DFT results

compound, space group, system, experiment, functional, remark, result
Ca2HFBr2, #115, -, -, PET-MAD-S 1.6 (machine-learned potential), doubtful: it relaxed to a cell whose proportions differ from the given one's by over 8%, elastic tensor component C44 19.88 GPa; Poisson's ratio (Voigt–Reuss–Hill average) 0.219; polycrystalline P-wave velocity 3.984 km s⁻¹; v_t (polycrystal) 2.390 km s⁻¹; θ_D^el 289.4 K
La8Hg2Ag, #12, -, -, r2SCAN, -, mass per unit volume 7.482 g/cm³; average nearest-neighbour interatomic distance 3.173 Å; lattice parameter a 19.64 Å; b-axis length 5.337 Å; unit-cell edge length c 7.246 Å; conventional unit cell angle β 108.7 °
CrSn4C5, #156, -, -, r2SCAN+SOC, -, D(E) averaged from about 0.2 eV below to about 0.2 eV above E_F 0.123 states/eV per atom; highest spin moment of any atom 2.360 μB; largest absolute orbital contribution to an atom's magnetic moment 0.025 μB
C16H11BrO, #14, P = 1.5 GPa, -, HSE06+D3, -, lattice parameter a 8.860 Å; b-axis length 7.864 Å; unit-cell edge length c 17.06 Å; mass per unit volume 1.791 g/cm³; average nearest-neighbour interatomic distance 1.175 Å; shortest O–neighbor distance in the first coordination shell 1.214 Å
Pt3NiZn, Cmcm, spins ferromagnetic, -, r2SCAN, -, formation energy per atom -0.32 eV per atom
MoAu5, P-62m, -, -, r2SCAN, -, K_0 167 GPa
HfMoNb, P3m1, -, -, PET-OMAD-S (machine-learned potential), -, formation energy per atom -0.02 eV per atom
Na6CdS4, P63mc, -, -, PET-OMat-S (machine-learned potential), -, formation energy per atom -1.01 eV per atom
In3Al2P3As2, #160, -, -, LDA, doubtful: it includes the strain energy of another functional's geometry, formation energy per atom -0.32 eV per atom
NOIF4, #108, P = 1 GPa, -, PBEsol+D3, doubtful, hole effective mass (harmonic mean over directions) 6.347 mₑ
Zr6PdSe2, #189, -, -, PBEsol, -, D(E) averaged from about 0.2 eV below to about 0.2 eV above E_F 0.577 states/eV per atom
LiZrPdAl, P42/mmc, -, -, r2SCAN+rVV10, -, computed energy band gap 0.00 eV
Hf3Ga2, P4/mbm, -, -, MS1, -, volume 18.9 Å^3/atom
ScCu4P2, P42/mnm, -, -, PET-OMat-S (machine-learned potential), without LO-TO splitting, top zone-centre optical mode 367 1/cm
RuCu2O5, #107, -, -, PBEsol+DMFT, -, largest lasting magnetic moment of any d shell in the paramagnetic regime 0.837 μB; largest instantaneous d-shell magnetic moment 1.507 μB
Mg2ZnHgSSe3, #6, P = 1 GPa, -, HSE06, -, m_e* 0.15 mₑ
C5H10N2O6, #4, P = 6 GPa, "C5H10N2O6 (P21) at ambient pressure: volume = 9.01 Å³/atom (80 K, diffraction)", CHGNet 0.3.0+D3(BJ) (machine-learned potential), -, volume 7.0 Å^3/atom
ScNiGa, #189, uniaxial [1-100] strain of +1.5%, -, PBEsol, -, uniaxial tensile stress (negative in compression) 1.679 GPa
TaNb2Si6, #21, -, -, MVS, -, D(E) averaged from about 0.4 eV below to about 0.4 eV above E_F 0.275 states/eV per atom
Sc2NiAl3, #166, -, -, r2SCAN, -, K_0 108 GPa
C3Si, Pmma, +4.5% biaxial strain in the (001) plane, -, r2SCANh, -, computed energy band gap 1.57 eV
Cu2MnHfS4, #121, (010) in-plane biaxial strain of -1%, -, r2SCAN+rVV10, -, m_e* 0.95 mₑ
RhNi2Cu2Al5, #99, (001) in-plane biaxial strain of +1%, -, PBEsol, -, volume 12.6 Å^3/atom
MgPb3S2SeTe, #107, uniaxial [110] strain of +0.8%, -, PBEsol, -, volume 27.2 Å^3/atom
Sc2TiN3, #65, -, -, HSE06, -, D(E) averaged from about 0.4 eV below to about 0.4 eV above E_F 0.174 states/eV per atom
K2BaIrO5, #71, -, -, MACE-MPA-0 (machine-learned potential), without LO-TO splitting, top zone-centre optical mode 594 1/cm
Ir2Cu3Al3, P3m1, -, -, PBEsol, -, D(E) averaged from about 0.2 eV below to about 0.2 eV above E_F 0.341 states/eV per atom
GeO2, #14, -, -, PBEsol, -, average distance from the Ge site to its 4 nearest neighbors 1.754 Å
VO, #166, relaxed from R-3m, VO (Fm-3m): volume = 8.74 Å³/atom (diffraction), HSE06, -, volume 8.5 Å^3/atom
MoWSi2C4, P3m1, -, -, PET-OMAD-S (machine-learned potential), -, K_0 227 GPa
W6CoPtNi4, #38, (100) in-plane biaxial strain of -3%, -, vdW-DF-cx, -, D(E) averaged from about 0.4 eV below to about 0.4 eV above E_F 0.804 states/eV per atom
NbMnFeGa, #215, -, -, HSE06, -, highest spin moment of any atom 3.817 μB